Simulation summary

Crystal; Space group; Functional; V/N [Å³/atom]; lab value
BaAc2GeSe2; Pmmn; r2SCAN+rVV10; 34.2; -
MgIn2Te4; P-42c; r2SCAN+rVV10; 35.2; -
Zr3Pt3In2Sb; Imm2; r²SCAN; 21.8; -
Pt7Sb; Fm-3m; r2SCAN+rVV10; 15.7; -
BaSrCu4Te4; P2_1/m; r²SCAN; 25.2; -
Tl3O(BrO4); P2_1; r²SCAN; 22.0; -
Fe3Ni4; I4/mmm; r²SCAN; 11.2; -
W2FeB2; Immm; r²SCAN; 10.3; -
CaY7Ag2Si6As4; R3m; r²SCAN; 22.1; -
Zr6CN3; R3; r²SCAN; 14.7; -
LiC5; Cmmm; r²SCAN; 8.3; -
RhPt5Ge2; P2/m; r²SCAN; 15.1; -
Si7C7H9; C2/m; r²SCAN; 10.8; -
delafossite CuScO2; R-3m; r²SCAN; 12.7; volume = 12.75 Å³/atom (diffraction)
Zr2Co5AlB2; P4/mbm; r²SCAN; 11.5; -
K2CuVSe4; Fddd; r2SCAN+rVV10; 26.7; volume = 27.39 Å³/atom (293 K, diffraction)
SnMoO2; C2/m; r²SCAN; 14.7; -
Sc7In2B10Sb; P3m1; r²SCAN; 13.3; -
Zr2O3Se; P4/nmm; r2SCAN+rVV10; 14.0; -
Ga15BiAs16; I-43m; r²SCAN; 23.5; -
CaFe2Al8Si2; Cmcm; r²SCAN; 14.8; -
Ta6Ir2Pt5Sn7; P1; r²SCAN; 20.9; -
SrTiN2; P4/nmm; r²SCAN; 14.5; -
Al2Si2O7; C2/m; HSE06; 9.7; -